Task: estimate the PET-OMat-S (machine-learned potential) result for Pd$_5$In$_3$ [Pbam] (-1% biaxial strain in the (010) plane).
Answer: volume per atom 17.1 Å^3/atom
Experimentally, unstrained Pd5In3 (Pbam) has a volume of 16.35 Å³/atom (diffraction).

Task: estimate the PBE result for AlInSb$_2$ [R3m] (remark: doubtful: it includes the strain energy of another functional's geometry).
Answer: total-energy difference E − E(ordered P-4m2) 7.072 meV atom⁻¹

Task: estimate the PBE+D3(BJ) result for AuGaS$_2$ [P4/nmm] (remark: doubtful).
Answer: DOS within ~0.2 eV of E$_F$ 0.243 states/eV per atom

Task: estimate the PET-OMat-S (machine-learned potential) result for Ag2SeS [R-3m].
Answer: modulus of rigidity (Hill average) 19.17 GPa, modulus of elasticity (Hill average) 53.25 GPa, C$_{11}$ 102.4 GPa, C$_{12}$ 63.40 GPa, C$_{13}$ 72.11 GPa and C$_{33}$ 98.41 GPa

Task: estimate the rSCAN result for NiSc [Pm-3m] (on the lattice of NiTi).
Answer: net magnetization 0.00 μB per atom

Task: estimate the PBEsol result for MgSnN$_2$ [P3m1] (on the lattice of MgGeN2).
Answer: frequency of the lowest Γ-point optical mode (negative values denote imaginary frequencies) 83.32 1/cm

Task: estimate the rev-vdW-DF2 result for In$_2$ClI [Amm2] (-0.75% uniaxial strain along [010]).
Answer: hole effective mass (harmonic mean over directions) 0.327 m₀, strain energy 0.090 meV atom⁻¹ and axial stress under uniaxial loading (tensile positive) -0.097 GPa

Q: What does SevenNet-l3i5 (machine-learned potential) give for NaO$_3$ [I4/mcm]?
A: The heat of formation is -0.56 eV per atom.

Q: What does SevenNet-0 (machine-learned potential) give for CoNi$_2$Si$_6$ [P-3m1] (+2.4% uniaxial strain along [0001])?
A: The strain energy is 1.691 meV atom⁻¹ and the axial stress under uniaxial loading (tensile positive) is 1.817 GPa.

Task: estimate the RPBE result for Al$_2$NP [P3m1].
Answer: frequency of the lowest Γ-point optical mode (negative values denote imaginary frequencies) 149.2 1/cm

Task: estimate the SevenNet-0 (machine-learned potential) result for Na$_2$Se [P6$_3$/mmc].
Answer: C$_{11}$ 38.23 GPa, C$_{12}$ 43.47 GPa, C$_{13}$ 13.87 GPa, C$_{33}$ 30.85 GPa and C$_{44}$ 13.57 GPa

Task: estimate the LDA result for a sheet of GeSb2Se4 (+2% uniaxial strain in its plane, at right angles to a shortest lattice vector, other dimensions held).
Answer: strain energy 2.469 meV atom⁻¹ and uniaxial stress (tension positive) 1.955 N/m

Q: What does r2SCAN+rVV10 give for awaruite (Ni$_3$Fe)?
A: The net magnetization is 1.32 μB per atom.
In experiments on Ni3Fe (Pm-3m), the saturation moment per atom is 1.2 μB (Cu3Au type, 0 K, ordered state).

Q: What does PBEsol give for CdZnSc4O8 [F-43m] (+4.5% shear strain between [110] and [001])?
A: The hole effective mass (harmonic mean over directions) is 0.937 m₀, the strain energy is 6.189 meV atom⁻¹ and the σ$_{shear}$ is 3.561 GPa.

Task: estimate the HSE06 result for a sheet of PbCdBr4 (+1% biaxial strain in its plane).
Answer: calculated E$_g$^dir 4.580 eV

Q: What does PET-OMat-S (machine-learned potential) give for Ru$_2$VN$_3$ [P-6]?
A: The volume per atom is 10.3 Å^3/atom.

Q: What does PBEsol give for ScTi4AlN2 [P-6m2]?
A: The lattice parameter a is 2.997 Å, the unit-cell edge length c is 14.15 Å, the density is 4.397 g/cm³ and the mean nearest-neighbour distance is 2.281 Å.

Q: What does PBE+U give for HoEu2Rh2Ge3 [Cmcm]?
A: The heat of formation is -0.73 eV per atom.

Task: estimate the r2SCAN+D3(BJ) result for InGaS2 [P4/mmm].
Answer: heat of formation -0.54 eV per atom

Task: estimate the PBEsol result for Ba$_2$Bi$_2$O$_2$Se$_3$ [C2/m].
Answer: volume per atom 26.1 Å^3/atom
Experimentally, Ba2Bi2O2Se3 (P21/c) has a volume of 26.45 Å³/atom (295 K, diffraction).

Task: estimate the PBE result for Nb$_{13}$Mn$_8$Al$_9$ [R3m].
Answer: max. atomic spin moment m$_s$ 0.000 μB

Task: estimate the r²SCAN result for Sc$_2$GaAlO$_6$ [P-6m2] (-3.6% biaxial strain in the (0001) plane).
Answer: conduction-band effective mass 0.61 m₀

Task: estimate the WC result for SrAg$_2$ZrSn$_2$ [R3m] (+1.6% biaxial strain in the (0001) plane).
Answer: DOS within ~0.2 eV of E$_F$ 0.196 states/eV per atom

Q: What does PET-OMat-S (machine-learned potential) give for Mg$_3$ZnS$_4$ [Pm-3m]?
A: The heat of formation is -1.20 eV per atom.

Task: estimate the LDA result for Cu$_2$Cl$_3$ [R-3c].
Answer: DOS within ~0.2 eV of E$_F$ 0.925 states/eV per atom, near-E$_F$ spin polarization -28.75 % and max. atomic spin moment m$_s$ 0.233 μB

Task: estimate the PBEsol result for InTe [Fm-3m] (-3.6% biaxial strain in the (001) plane, other dimensions held).
Answer: mean nearest-neighbour distance 2.970 Å, min. In–1NN distance 2.970 Å and maximum first-shell In–neighbour separation r$_{max}$ 3.081 Å

Q: What does PBE give for a 2D sheet of InSe (+2.4% biaxial strain in its plane)?
A: The conduction-band effective mass is 0.17 m₀.

Task: estimate the PET-OMat-S (machine-learned potential) result for LuCoTeSe [P3m1] (remark: doubtful: it relaxed to a cell whose proportions differ from the given one's by over 8%).
Answer: frequency of the lowest Γ-point optical mode (negative values denote imaginary frequencies) 70.00 1/cm

Task: estimate the MACE-MPA-0 (machine-learned potential) result for CoNi$_3$Si$_8$ [Cmmm] (+1.5% uniaxial strain along [001]).
Answer: strain energy 1.523 meV atom⁻¹ and axial stress under uniaxial loading (tensile positive) 2.447 GPa

Q: What does PBE+D3 give for a 2D sheet of I?
A: The electron work function is 5.35 eV.

Task: estimate the PBE+D3(BJ) result for NbMo$_2$TaS$_8$ [P-6m2].
Answer: volume per atom 18.0 Å^3/atom

Task: estimate the PBE result for CuPTe₂ [No. 160] (at 4 GPa).
Answer: lattice parameter a 3.617 Å, unit-cell edge length c 22.17 Å, density 6.934 g/cm³, mean nearest-neighbour distance 2.583 Å and ⟨d$_{NN}$⟩ (P site, 7-fold coordination) 2.654 Å